First-principles data

[DFT (LDA)] Nb₄RuAlC₂ in P3̄m1, +4.5% shear strain between [0001] and [11-20]: DOS within ~0.4 eV of EF = 0.477 states/eV per atom, strain energy Es = 7.895 meV per atom, τ_shear = 4.036 GPa
[revPBE] V₃Al₂N in P4₁32, on the lattice of V3Ga2N: DOS within ~0.4 eV of EF = 0.583 states/eV per atom
[DFT (LDA)] WSTe in Pm: DOS within ~0.4 eV of EF = 0.278 states/eV per atom
[DFT-PBE] pyrite-type PtSb2 in Pa-3, +3% biaxial strain in the (001) plane, other dimensions held: DOS within ~0.4 eV of EF = 0.266 states/eV per atom, strain energy Es = 30.96 meV per atom, average in-plane stress (tensile positive) = 6.480 GPa
[DFT-PBE] Ba₃SrZr₂Nb₂O₁₂ in I4mm: DOS within ~0.4 eV of EF = 0.196 states/eV per atom
[PBE+D3(BJ)] VNb₃S₄Se₄ in P3̄m1, +2% biaxial strain in the (0001) plane, other dimensions held: DOS within ~0.4 eV of EF = 0.586 states/eV per atom, spin polarisation in the vicinity of the Fermi level = 8.37 %, strain energy Es = 7.295 meV per atom, average in-plane stress (tensile positive) = 3.132 GPa
[DFT-PBEsol] Hf₄Ni₇Ge₆ in Im3̄m, +4.5% biaxial strain in the (001) plane, other dimensions held: DOS within ~0.4 eV of EF = 0.754 states/eV per atom, strain energy Es = 60.33 meV per atom, average in-plane stress (tensile positive) = 13.87 GPa
[DFT-PBE] TaNbN₂ in C2, +1% biaxial strain in the (010) plane, other dimensions held: DOS within ~0.4 eV of EF = 0.136 states/eV per atom, strain energy Es = 4.867 meV per atom, average in-plane stress (tensile positive) = 6.841 GPa
[DFT-r2SCAN] TaSi₅C₅Sn in P3, +3% uniaxial strain along [11-20]: DOS within ~0.4 eV of EF = 0.219 states/eV per atom
[rVV10] MoReS₄ in P3̄m1, at 0.5 GPa: DOS within ~0.4 eV of EF = 0.446 states/eV per atom
[GFN1-xTB (tight binding)] Si2CGe in P3m1, +0.5% biaxial strain in the (0001) plane: DOS within ~0.4 eV of EF = 0.100 states/eV per atom
[optB88-vdW] YCo₄B in P6/mmm: DOS within ~0.4 eV of EF = 1.178 states/eV per atom, spin polarisation in the vicinity of the Fermi level = -47.42 %, max. atomic spin moment ms = 1.513 μB; vs observed: ordered moment = 0.6 μB (powder, for Co, neutron diffraction)